Computed values

Q: What does HSE give for In₂ZnCu₂S₅ [Cm]?
A: The theoretical Eg is 1.16 eV.

Task: estimate the r²SCAN result for GaZn₃Sr₂Ge₄ [P4̄m2].
Answer: theoretical Eg 0.00 eV

Q: What does HSE give for PdBaCl₄ [Pbcn]?
A: The theoretical Eg is 2.91 eV.

Task: estimate the r2SCAN+rVV10 result for SnSrP [P4/nmm].
Answer: theoretical Eg 0.00 eV
In the lab, SnSrP (P4/nmm) shows a band gap of 0 eV (a metal, no gap).